At the LDA level, trigonal MgCdSSe (P3m1) shows a computed band gap of 1.11 eV.
At the r²SCAN level, hexagonal KAgTe (P-62m) shows a crystallographic density Dx of 5.360 g/cm3, an average nearest-neighbor distance of 3.126 Å, a lattice parameter a of 7.531 Å, a cell parameter along the c axis of 5.195 Å and an average distance d_avg from Ag to the 12 nearest atoms of 3.416 Å.
According to HSE, Ba4CaO5 (I4/m) has an elastic modulus C33 of 126.9 GPa, an elastic modulus C44 of 39.46 GPa, an ω_max(Γ) of the simulation cell of 335.1 cm⁻¹, a polycrystalline Poisson's ratio ν (Hill average) of 0.278, an aggregate compressional wave velocity VP of 4.801 km s⁻¹ and a polycrystalline shear wave velocity of 2.662 km s⁻¹.
At the GGA-PBEsol level, tetragonal LaYGeMoO8 (I-4) shows a heat of formation of -2.71 eV/atom.
At the DD-r²SCANH level, orthorhombic GaAl4As4Sb (Imm2) (at the lattice parameters of InAl4As4Sb) shows a computed min. direct gap of 1.800 eV.
According to r²SCAN, orthorhombic GeSi5 (Imm2) has a volume per atom of 20.5 A^3/atom.
According to HSE, orthorhombic tin dioxide (Pnma) has a heat of formation of -1.50 eV/atom. Experimentally, SnO2 (tetragonal, P42/mnm) has a formation enthalpy of -580.7 kJ/mol, or -2.006 eV/atom (298 K).
According to GGA-PBEsol, tetragonal In2Al2NAs3 (P-4m2) (remark: without LO-TO splitting) has a highest-frequency Γ mode without LO–TO splitting of 415 cm⁻¹.
According to HSE, tetragonal Mn2InGa (P4/mmm) has a min. optical phonon freq. at Γ (imag. as negative) of 75.51 cm⁻¹.
At the LDA level, trigonal NbWS3Se (P3m1) (remark: doubtful: it includes the strain energy of another functional's geometry) shows a heat of formation of -0.98 eV/atom.
At the GGA-PBEsol level, rhombohedral Ga2B2As3Sb (R3m) shows a min. optical phonon freq. at Γ (imag. as negative) of 51.94 cm⁻¹.
According to DD-PBE0, CdI2-type hafnium disulfide (at a pressure of 4 GPa) has a computed band gap of 1.15 eV. In the lab, HfS2 (1T octahedral layered, P-3m1) at ambient pressure shows a band gap of 1.96 eV.
According to r²SCAN, Hf3C2F (P-3m1) (remark: without LO-TO splitting) has a highest-frequency Γ mode without LO–TO splitting of 626 cm⁻¹.
At the HSE level, rhombohedral Mg2SnGeO6 (R3) shows a computed band gap of 5.12 eV.
According to PET-MAD-S 1.6+D3(BJ) (machine-learned potential), tetragonal MgCdZn2S4 (I-42m) (remark: without LO-TO splitting) has a highest-frequency Γ mode without LO–TO splitting of 382 cm⁻¹.
At the GW (G0W0 from HSE06) level, antimonselite (antimony selenide) shows a computed min. direct gap of 1.494 eV. Experiment gives it a smallest direct gap of 1.17 eV (orthorhombic, 298 K).
According to r²SCAN+SOC, TiIr2Zn (P4/mmm) has a heat of formation of -0.71 eV/atom.
According to MACE-MPA-0 (machine-learned potential), cubic PtPdCu2 (Fm-3m) has a B0 of 162 GPa.
According to LAK, Sc3VRu4 (P4/mmm) has an average DOS within approximately ±0.2 eV of the Fermi level of 0.425 states/eV per atom.
According to HSE, LaRuIrB2 (I-4m2) has an elastic modulus C33 of 190.4 GPa, an elastic modulus C44 of 38.51 GPa, a polycrystalline Poisson's ratio ν (Hill average) of 0.249, an aggregate compressional wave velocity VP of 5.012 km s⁻¹, a polycrystalline shear wave velocity of 2.899 km s⁻¹ and a Debye temperature derived from elastic moduli of 382.8 K.
At the r²SCAN level, trigonal Ge2ZnS2Te (P3m1) (at the lattice parameters of Ge2SnS2Te) (remark: without LO-TO splitting) shows a highest-frequency Γ mode without LO–TO splitting of 290 cm⁻¹.
At the SevenNet-l3i5 (machine-learned potential) level, rhombohedral trinickel boride (R-3c) shows a min. optical phonon freq. at Γ (imag. as negative) of 117.7 cm⁻¹.
At the LDA level, Tl3H2Cl (Immm) (at 1.5 GPa) shows an average DOS within approximately ±0.2 eV of the Fermi level of 0.220 states/eV per atom.
At the WC level, Sr2AuP (R3m) shows a min. optical phonon freq. at Γ (imag. as negative) of 64.73 cm⁻¹.